Calculated properties

## monoclinic cupric fluoride
BLYP results
volume per atom: 12.9 Å^3/atom
experiment: volume 11.57 Å³/atom (diffraction)

## Cr3Si-type Mo3Al
vdW-DF2 results
volume per atom: 16.2 Å^3/atom

## double perovskite strontium aluminum niobate
BLYP results
volume per atom: 12.4 Å^3/atom

## chalcopyrite copper aluminum sulfide (I-42d, No. 122)
r2SCANh results
volume per atom: 18.4 Å^3/atom
experiment: volume 18.57 Å³/atom (diffraction)

## cubic zirconium monocarbide
revTPSS results
volume per atom: 12.9 Å^3/atom
experiment: volume 12.98 Å³/atom (298 K, diffraction)

## chalcopyrite copper aluminum telluride
r2SCAN0 results
volume per atom: 27.3 Å^3/atom

## corundum-type Mg4Ta2O9 (P-3c1, No. 165)
optB86b-vdW results
volume per atom: 10.9 Å^3/atom
experiment: volume 10.82 Å³/atom (diffraction)

## monoclinic Li2In2GeSe6 (Cc, No. 9)
PBE results
volume per atom: 27.2 Å^3/atom
experiment: volume 25.68 Å³/atom (296 K, diffraction)

## Ba3Bi2TeO9 (P-3c1)
rVV10 results
volume per atom: 17.0 Å^3/atom
experiment: volume 16.41 Å³/atom (diffraction)

## orthorhombic barium titanium germanate (Cmm2, No. 35)
revPBE+D3 results
volume per atom: 16.1 Å^3/atom
experiment: volume 15.61 Å³/atom (diffraction)

## spinel tricobalt tetroxide
BEEF-vdW results
volume per atom: 9.7 Å^3/atom
experiment: volume 9.43 Å³/atom (301 K, diffraction)

## cubic perovskite cesium lead trichloride
r2SCANh results
volume per atom: 36.5 Å^3/atom
experiment: volume 35.22 Å³/atom (diffraction)

## double perovskite Ba2YbTaO6
RPBE results
volume per atom: 15.6 Å^3/atom
experiment: volume 14.77 Å³/atom (diffraction)

## tetragonal SrC2 (I4/mmm)
PBE+D3 results
volume per atom: 18.7 Å^3/atom
experiment: volume 19.09 Å³/atom (diffraction)

## chalcopyrite TlCuSe2
PBE+D3 results
volume per atom: 25.6 Å^3/atom
experiment: volume 24.81 Å³/atom (diffraction)

## Nb4AlC3 (P63/mmc)
AM05 results
volume per atom: 12.7 Å^3/atom

## zincblende indium(III) arsenide
vdW-DF3-opt2 results
volume per atom: 28.9 Å^3/atom
experiment: volume 27.79 Å³/atom (diffraction)

## wurtz-stannite Cu2CdSiS4
r2SCAN results
volume per atom: 19.1 Å^3/atom
experiment: volume 19.24 Å³/atom (diffraction)

## monoclinic AsSeI (P2_1/c, No. 14)
r2SCAN results
volume per atom: 32.9 Å^3/atom
experiment: volume 30.09 Å³/atom (diffraction)

## half-Heusler HfPtSn
r2SCAN results
volume per atom: 21.2 Å^3/atom
experiment: volume 20.94 Å³/atom (diffraction)

## CrB-type scandium monosilicide
PET-OMat (a learned potential that was trained on PBE), at its own relaxed structure and not DFT's results
volume per atom: 18.2 Å^3/atom

## GdPd (Cmcm)
r2SCAN+D4 results
volume per atom: 22.6 Å^3/atom
experiment: volume 22.41 Å³/atom (diffraction)

## A15 Zr3Au
r2SCAN-L results
volume per atom: 21.1 Å^3/atom
experiment: volume 20.64 Å³/atom (diffraction)

## 2-manganese tetraphosphide
rev-vdW-DF2 results
volume per atom: 14.6 Å^3/atom
experiment: volume 14.61 Å³/atom (diffraction)